{"formula": "C4H9NO4Se", "sg": "Pc", "case": "at 1.5 GPa", "xc": "HSE06+D3(BJ)", "theoretical Eg [eV]": 5.13}
{"formula": "C8H2F4Se4", "sg": "C2/m", "case": "at 4.5 GPa", "xc": "r2SCAN+D3(BJ)", "theoretical Eg [eV]": 1.37}
{"formula": "C2H6Cd", "sg": "P21/c", "case": "+6.75% shear strain between [010] and [100]", "xc": "HSE06+D3", "theoretical Eg [eV]": 4.84}
{"formula": "beta-SnSe", "sg": "Cmcm", "xc": "mBJ", "theoretical Eg [eV]": 0.44, "experimental value": "SnSe (Pnma): band gap = 0.9 eV (approximate)"}
{"formula": "TaNbWRu3", "sg": "P4mm", "xc": "WC", "theoretical Eg [eV]": 0.00}
{"formula": "Na2MnSnSe4", "sg": "I-4", "case": "+2.4% uniaxial strain along [001]", "xc": "r2SCAN", "theoretical Eg [eV]": 1.51}
{"formula": "AgCuIn", "sg": "I4/mmm", "xc": "HSE06", "theoretical Eg [eV]": 0.00}
{"formula": "Al2CF2", "sg": "R-3m", "xc": "vdW-DF-cx", "theoretical Eg [eV]": 0.88}
{"formula": "Ba3PbW2O6F8", "sg": "P1", "xc": "r2SCAN0", "theoretical Eg [eV]": 5.85}
{"formula": "ZrSSe", "sg": "Pmn21", "xc": "HSE06+D3(BJ)", "theoretical Eg [eV]": 1.11, "experimental value": "ZrSSe (alloy, P-3m1): band gap = 1.32 eV (optical absorption)"}
{"formula": "AlO", "sg": "Imm2", "case": "-1% biaxial strain in the (010) plane", "xc": "TASK", "theoretical Eg [eV]": 2.75}
{"formula": "ordered KAl0.5Ga0.5Se2", "sg": "C2", "case": "C2 order with 100% unlike pairs", "xc": "r2SCAN-L", "theoretical Eg [eV]": 2.88}
{"formula": "FeCu12In3", "sg": "P4/mmm", "case": "+3% uniaxial strain along [100]", "xc": "HSE12s", "theoretical Eg [eV]": 0.00}
{"formula": "AlBN2", "sg": "P3m1", "case": "+1.5% biaxial strain in the (0001) plane, other dimensions held", "xc": "GW (G₀W₀@PBE)", "theoretical Eg [eV]": 5.70}
{"formula": "Rb2NaHoF6", "sg": "I4/m", "xc": "CAM-B3LYP", "theoretical Eg [eV]": 10.80}
{"formula": "Ir5Ni", "sg": "P4/mmm", "xc": "PBEsol", "theoretical Eg [eV]": 0.00}
{"formula": "wurtzite MgTe", "case": "+3.6% shear strain between [1-100] and [11-20]", "xc": "HSE06", "theoretical Eg [eV]": 3.23, "experimental value": "unstrained MgTe (β, wurtzite, P63mc): band gap = 3.49 eV (direct)"}
{"formula": "ZrNbMnFe", "sg": "F-43m", "xc": "LDA", "theoretical Eg [eV]": 0.00}
{"formula": "MgSn2PbTe4", "sg": "P2/m", "xc": "WC", "theoretical Eg [eV]": 0.00}
{"formula": "alpha-As", "case": "+4.5% uniaxial strain along [11-20]", "xc": "LDA", "theoretical Eg [eV]": 0.00, "experimental value": "unstrained As (amorphous): band gap = 1.18 eV (300 K)"}
{"formula": "HfZr2Se6", "sg": "P-31c", "case": "-1% biaxial strain in the (0001) plane", "xc": "HSE12s", "theoretical Eg [eV]": 0.90}
{"formula": "Ag6AsPS8", "sg": "Pm", "case": "on the lattice of Ag6AsPSe8", "xc": "evGW@r2SCAN", "theoretical Eg [eV]": 1.95}
{"formula": "ordered Zr0.75Ti0.25Pd3", "sg": "P-3m1", "xc": "MS-PBEl", "theoretical Eg [eV]": 0.00}
{"formula": "PbReF6", "sg": "R-3m", "xc": "AM05", "theoretical Eg [eV]": 1.18}